Simulation summary

Within BEEF-vdW, Co3NiCu8 [No. 164] is found to have an atomic volume of 11.8 A^3/atom.

Ga2Al4P3Bi3 [No. 115] was studied in r2SCAN+D4, where its atomic volume equals 25.5 A^3/atom.

Within LAK, Mg3ZnO4 [P-6m2] (at 3 GPa) is found to have an atomic volume of 11.0 A^3/atom.

Within r2SCAN+D3(BJ)-ATM, Mg4Cd2Te3S3 [No. 1] is found to have an atomic volume of 28.1 A^3/atom.

SrCaCdAsSb [No. 36] (ε_[100] = -2%, uniaxial) was studied in GGA-PBEsol, where its atomic volume equals 28.2 A^3/atom.

Within HSE, W5RuN6 [No. 187] is found to have an atomic volume of 10.1 A^3/atom.

Within HSEsol, scandium antimonide [No. 194] (at 1 GPa) is found to have an atomic volume of 24.8 A^3/atom. Experimentally, ScSb (Fm-3m) at ambient pressure has a volume of 24.87 Å³/atom (diffraction).

calcium orthostannate [No. 55] (at 3 GPa) was studied in GGA-PBEsol, where its atomic volume equals 12.6 A^3/atom. In experiments on Ca2SnO4 (Pbam) at ambient pressure, the volume is 13.02 Å³/atom (diffraction).

Within r²SCAN, C54 TiSi2 [Fddd] (+1.6% biaxial strain in the (100) plane) is found to have an atomic volume of 14.3 A^3/atom. Experimentally, unstrained TiSi2 (Fddd) has a volume of 14.14 Å³/atom (diffraction).

Within GGA-PBEsol, LiLu2TaO6 [No. 14] is found to have an atomic volume of 11.5 A^3/atom.

Sc2PBi [No. 194] was studied in optB88-vdW, where its atomic volume equals 22.5 A^3/atom.

Ag6SbAsO8 [No. 195] was studied in TPSS, where its atomic volume equals 15.1 A^3/atom.